Calculations on ZrMnSr2O6 in Fm-3m with r2SCAN+U yield a cell volume per atom of 12.4 Å^3/atom.
With HSE06 hybrid DFT, we obtain for Bi2GeTe4 in R-3m a calculated Eg (direct) of 1.04 eV and a calculated band gap including spin-orbit coupling of 0.00 eV. Experimentally, Bi2GeTe4 (R-3m) has a band gap of 0.2 eV and a band gap of 0.18 eV.
With r2SCAN meta-GGA, we obtain for Ag6CrF12 in R-3 a ρ of 5.65 g cm⁻³, a formation energy with respect to competing phases of -9 meV/atom, a cohesive energy (E_coh) of 3.30 eV atom⁻¹ and a DOS at EF of 0.28 per eV per atom.
Calculations on the (11-22) surface of EuGe2-type CaSi2 in P-3m1 with r2SCAN meta-GGA yield a surface formation energy of 0.76 J/m2.
Calculations on Heusler MnCo2Sb with the RPA on formation and cohesion (on r2SCAN's orbitals) (remark: from ferromagnetic hcp Co and α-Mn) yield a ΔEf^RPA of -0.125 eV atom⁻¹.
With DFT (PBEsol), we obtain for L11 CuNi a ρ of 9.44 g cm⁻³, a formation energy with respect to competing phases of 11 meV/atom and a DOS at EF of 0.78 per eV per atom.
With r2SCAN meta-GGA, we obtain for SiTe in Cmc2_1 an E_form of -0.03 eV atom⁻¹.
With HSE06 hybrid DFT, we obtain for gibbsite Al(OH)3 in P21/c a calculated Eg (direct) of 7.26 eV.